| Formula | Symmetry | Case | expt. | Theory | Calculated smallest direct gap [eV] |
|---|---|---|---|---|---|
| B3 zinc oxide | - | - | band gap = 3.27 eV (zinc blende) | r²SCAN | 1.138 |
| AgP2 | P21/c | - | - | GLLB-SC | 1.303 |
| Ruddlesden–Popper Nb2SrLi2O7 | I4/mmm, #139 | - | - | GGA-PBE | 2.031 |
| Al2InGaO6 | R3 | - | - | GGA-PBE | 3.394 |
| cubic PbTiO3 | Pm-3m | at 6 GPa | - | PW91 | 1.631 |
| Al4GaIn3O12 | R3, #146 | at 10 GPa | - | r2SCAN+rVV10 | 3.643 |
| NbTaAg2O6 | R3, #146 | - | - | GGA-PBE | 2.253 |
| Ge5SiN8 | Pm, #6 | +0.75% uniaxial strain along [010] | - | HSE06@PBE | 3.701 |
| NaCl-type sodium iodide | - | - | band gap = 5.9 eV (300 K, Tl-activated scintillator) | GW (G0W0 from PBE) | 5.637 |
| BAs | P-6m2 | - | BAs (zinc blende, F-43m): smallest direct gap = 4.12 eV (300 K, spectroscopic ellipsometry) | HSE06@PBE | 1.090 |
| gallium(II) sulfide (GaS) | - | freestanding sheet | - | PBE+D3(BJ) | 2.430 |
| Al5GaP6 | Cm, #8 | -2.4% uniaxial strain along [010], other dimensions held | - | HSE06@PBE | 2.332 |
| GeSnO4 | P321, #150 | - | - | LAK | 2.973 |
| Hg2ZnTe3 | C2 | - | - | r2SCAN+D3(BJ) | 1.042 |
| ZnMgSi4O10 | Amm2, #38 | - | - | HSE03 | 5.850 |
| cubic double perovskite barium magnesium tungstate | - | - | - | PBE0@PBE | 5.349 |